First-principles data

We ran r2SCAN meta-GGA on monoclinic intermetallic Ba2Pt8Ag2Zn7 (C2/m) and found that its volume is 17.6 Å³/atom.

When rhombohedral ZrGeBr6 (R-3) is calculated with HSE06+D3, the volume is 28.8 Å³/atom.

When Ba2PBr (Fd-3m) is calculated with r²SCAN+rVV10, the volume is 36.7 Å³/atom.

In experiments on LuBO3 (R-3c), the volume is 11.31 Å³/atom (diffraction). When LuBO3 (P212121) is calculated with DFT (PBE), the volume is 10.1 Å³/atom.

When LiCu4FeO8 (C2/m) is calculated with r2SCAN meta-GGA, the volume is 9.7 Å³/atom.

When rhombohedral PbMg(CO3)2 (R-3) is calculated with r2SCAN meta-GGA, the volume is 11.6 Å³/atom.

We ran DFT-LDA on hexagonal intermetallic YCdGa (P63mc) and found that its volume is 20.9 Å³/atom.

We ran r²SCAN+D4 on monoclinic C4O2N4S2 (C2/m) and found that its volume is 14.9 Å³/atom.

We ran HSE06 hybrid DFT on hexagonal lithium copper nitride (Li5CuN2) (P6/mmm) and found that its volume is 10.7 Å³/atom.

When cubic intermetallic NbAu2Zn (Fm-3m) is calculated with r2SCAN meta-GGA, the volume is 16.9 Å³/atom.

We ran r²SCAN+rVV10 on CsRbSn2I6 (P63/mmc) and found that its volume is 45.9 Å³/atom.

When cubic lithium cobalt phosphide (LiCo2P) (Fm-3m) is calculated with DFT (PBE), the volume is 9.7 Å³/atom.